First-principles data

According to DFT (PBE), Sm2SnS5 (Pbam) (remark: 4f moments left out) has a total magnetic moment per atom of 0.00 μB per atom. According to DFT (r2SCAN), Hf2FeP2 (P63/mmc) (no spin) has a D_calc of 10.26 g/cm^3, a cohesive energy E_c of 5.83 eV atom⁻¹ and a density of states at the Fermi level of 0.361 per eV per atom. At the DFT (r2SCAN) level, Ca1 Li1 N1 (P-62m) shows a volume per atom of 12.2 Å^3/atom. According to r²SCAN+rVV10, bismuth trioxide (C2/m) has a D_calc of 8.59 g/cm^3 and a cohesive energy E_c of 4.02 eV atom⁻¹. Experimentally, Bi2O3 (P21/c) has a cohesive energy of 1735.6 kJ/mol (298 K, standard enthalpy of atomisation). Experimentally, Bi2O3 (α, P21/c) has a density of 9.4 g/cm³ (X-ray density). According to PBE linear response, mean field, C1 Co3 Mn1 (Pm-3m) (transition: Curie) has a mean-field Curie temperature from linear-response theory of 688 K. According to DFT (r2SCAN), tripotassium phosphide (P6_3/mmc) has an I_IR of the most intense line of 332 km/mol per formula unit, a volume-normalized sum of all IR mode intensities of 5.98 km/mol per Å³, a strongest IR peak intensity normalized to the sum of all IR intensities of 40 % and a maximum phonon frequency ω_max at the Gamma point (no NAC) of 177 cm-1. At the r²SCANh level, 4M-yttrium selenide fluoride shows a volume per atom of 21.4 Å^3/atom. Experiment gives YSeF (P21/m) a volume of 21.41 Å³/atom (diffraction). At the DFT (r2SCAN) level, azane phase I (P2_13) shows a volume per atom of 7.8 Å^3/atom. At the DFT (r2SCAN) level, Hf1 Lu1 N2 (R-3m) shows an enthalpy of formation of -2.03 eV atom⁻¹. At the linear response in PBEsol level, Ba1 Rh1 Si1 (P4/nmm) shows an EPC constant λ of 0.31. According to r²SCAN+U, KNd2NiO5 (Immm) (remark: 4f moments left out) has a total magnetic moment per atom of 0.11 μB per atom. At the PBE0 level, NaYTc2O6 (Pmc21) shows a bandgap calculated with the PBE0 hybrid functional of 3.30 eV.